First-principles data

Experiment gives BaSe (Fm-3m) a band gap of 3.58 eV.
Q: What does DFT-r2SCAN give for NaCl-type barium selenide?
A: The calculated bandgap energy is 2.39 eV.

Experimentally, bulk Sb2Se3 (Pnma) has a band gap of 1.18 eV (298 K).
Task: estimate the PBE0@PBE result for a two-dimensional (2D) nanosheet of antimonselite (antimony selenide) (1 ML).
Answer: calculated bandgap energy 2.01 eV

Q: What does PBE+D3(BJ) give for MoPBr (R3m, No. 160)?
A: The calculated bandgap energy is 0.00 eV.

Experimentally, bulk Si3N4 (amorphous) has a band gap of 5.0 eV (approximate value).
Task: estimate the DFT-PBEsol result for a (0001)-oriented surface of beta-silicon nitride (4.4-Å-thick slab).
Answer: calculated bandgap energy 1.28 eV

Task: estimate the r2SCAN+D3(BJ) result for ordered Sn<sub>0.5</sub>Ge<sub>0.5</sub>Se<sub>0.5</sub>S<sub>1.5</sub> (Pm, No. 6).
Answer: calculated bandgap energy 0.73 eV

When bulk ZnGeN2 (Pna21) is measured, the band gap is 3.4 eV (photoluminescence).
Q: What does HSE06@PBE give for a (010)-oriented surface of ZnGeN<sub>2</sub> (zinc germanium nitride) (P2<sub>1</sub>/c, No. 14) (15.9-Å-thick slab)?
A: The calculated bandgap energy is 2.85 eV.

In the lab, bulk Hf (P63/mmc) shows a band gap of 0 eV (a metal, no gap).
Task: estimate the PW91 result for a (10-10)-oriented surface of hcp hafnium (P6<sub>3</sub>/mmc, No. 194) (16.6-Å-thick slab).
Answer: calculated bandgap energy 0.00 eV

In the lab, BaSnO3 (perovskite, Pm-3m) shows a band gap of 3.1 eV.
Task: estimate the PBE+D3 result for BaSnO<sub>3</sub> (barium stannate) (Imma, No. 74).
Answer: calculated bandgap energy 0.82 eV